DFT results

At the r2SCAN and r2SCAN+rVV10 level, stibnite-type BiSbSe₃ shows an electronic part of the relative permittivity (εel) of 15.1, an ionic dielectric constant ε_ion of 58.2, a real part of the refractive index of 3.89, a refractive index anisotropy (Δn) of 0.888, an electronic zero-frequency reflectivity R(0) of 0.349 and an optical polarizability of 27.6 Å³ per formula unit. At the HSE06 level, ε-gallium selenide shows an electronic part of the relative permittivity (εel) of 6.66, a real part of the refractive index of 2.58, a refractive index anisotropy (Δn) of 0.339, an electronic zero-frequency reflectivity R(0) of 0.195 and an optical polarizability of 7.65 Å³ per formula unit. Experimentally, it has an electronic permittivity of 6.71 (ε, single crystal, in the basal plane, 298 K, reflectance and transmittance), a refractive index of 2.993 (at 630 nm, in the basal plane, quoted from Abdullaev 1975) and a size of the birefringence of 0.34. According to HSE06, Tl2Nb6VCl18 (space group R-3) has an electronic part of the relative permittivity (εel) of 5.05, a real part of the refractive index of 2.25, a refractive index anisotropy (Δn) of 0.050, an electronic zero-frequency reflectivity R(0) of 0.148 and an optical polarizability of 85.0 Å³ per formula unit. At the r2SCAN level, HoOCl (space group P4/nmm) shows an electronic part of the relative permittivity (εel) of 4.01, an ionic dielectric constant ε_ion of 11.7, a real part of the refractive index of 2.00, a refractive index anisotropy (Δn) of 0.065, an electronic zero-frequency reflectivity R(0) of 0.112 and an optical polarizability of 5.93 Å³ per formula unit. At the r2SCAN+U and HSE06 level, FeCr2O4 (space group Cmcm) (remark: has imaginary modes) shows an electronic part of the relative permittivity (εel) of 5.39, a real part of the refractive index of 2.32, a refractive index anisotropy (Δn) of 0.069, an electronic zero-frequency reflectivity R(0) of 0.158, an optical polarizability of 9.51 Å³ per formula unit and an ωLO,max of 712 1/cm. When FeCr2O4 (chromite, Fd-3m) is measured, the refractive index is 2.1 (at 589 nm). According to HSE06, SrB12H12 (space group P31c) has an electronic part of the relative permittivity (εel) of 2.91, a real part of the refractive index of 1.70, a refractive index anisotropy (Δn) of 0.009, an electronic zero-frequency reflectivity R(0) of 0.068 and an optical polarizability of 22.8 Å³ per formula unit. According to r2SCAN and r2SCAN+rVV10, In₂GeTe₆ (space group C2/c, monoclinic) has an electronic part of the relative permittivity (εel) of 11.0, an ionic dielectric constant ε_ion of 21.4, a real part of the refractive index of 3.32, a refractive index anisotropy (Δn) of 0.928, an electronic zero-frequency reflectivity R(0) of 0.288 and an optical polarizability of 62.2 Å³ per formula unit. At the HSE06 level, SrBi2O4 (space group C2/m) shows an electronic part of the relative permittivity (εel) of 4.43, a real part of the refractive index of 2.11, a refractive index anisotropy (Δn) of 0.208, an electronic zero-frequency reflectivity R(0) of 0.127 and an optical polarizability of 15.8 Å³ per formula unit. According to HSE06, HfMnCuS₄ (space group Imma, orthorhombic) has an electronic part of the relative permittivity (εel) of 13.5, a real part of the refractive index of 3.68, a refractive index anisotropy (Δn) of 0.497, an electronic zero-frequency reflectivity R(0) of 0.328 and an optical polarizability of 25.7 Å³ per formula unit. According to r2SCAN, RbSrPO₄ (rubidium strontium phosphate) (space group Pnma, orthorhombic) (remark: has imaginary modes) has an electronic part of the relative permittivity (εel) of 2.75, a real part of the refractive index of 1.66, a refractive index anisotropy (Δn) of 0.003, an electronic zero-frequency reflectivity R(0) of 0.061, an optical polarizability of 9.04 Å³ per formula unit and an ωLO,max of 1092 1/cm. According to HSE06, BiAl₂P (space group I4̄2d, tetragonal) has an electronic part of the relative permittivity (εel) of 10.4, a real part of the refractive index of 3.22, a refractive index anisotropy (Δn) of 0.002, an electronic zero-frequency reflectivity R(0) of 0.277 and an optical polarizability of 18.3 Å³ per formula unit. According to r2SCAN+U and HSE06, CaMnO2 (space group R-3m) has an electronic part of the relative permittivity (εel) of 3.86, an ionic dielectric constant ε_ion of 14.4, a real part of the refractive index of 1.96, a refractive index anisotropy (Δn) of 0.022, an electronic zero-frequency reflectivity R(0) of 0.106 and an optical polarizability of 5.72 Å³ per formula unit. According to r2SCAN+rVV10 and HSE06, KCuUSe3 (space group Cmcm) has an electronic part of the relative permittivity (εel) of 6.13, an ionic dielectric constant ε_ion of 5.10, a real part of the refractive index of 2.48, a refractive index anisotropy (Δn) of 0.557, an electronic zero-frequency reflectivity R(0) of 0.180 and an optical polarizability of 23.5 Å³ per formula unit. At the HSE06 level, VCsF₄ (space group P2/c, monoclinic) shows an electronic part of the relative permittivity (εel) of 2.37, a real part of the refractive index of 1.54, a refractive index anisotropy (Δn) of 0.025, an electronic zero-frequency reflectivity R(0) of 0.045 and an optical polarizability of 7.42 Å³ per formula unit. According to HSE06, PdMgBi₂O₆ (space group P2₁/c, monoclinic) has an electronic part of the relative permittivity (εel) of 6.64, a real part of the refractive index of 2.58, a refractive index anisotropy (Δn) of 0.277, an electronic zero-frequency reflectivity R(0) of 0.194 and an optical polarizability of 19.3 Å³ per formula unit. At the HSE06 level, double perovskite MoMgBa₂O₆ shows an electronic part of the relative permittivity (εel) of 4.31, a real part of the refractive index of 2.08, a refractive index anisotropy (Δn) of 0.000, an electronic zero-frequency reflectivity R(0) of 0.122 and an optical polarizability of 16.6 Å³ per formula unit.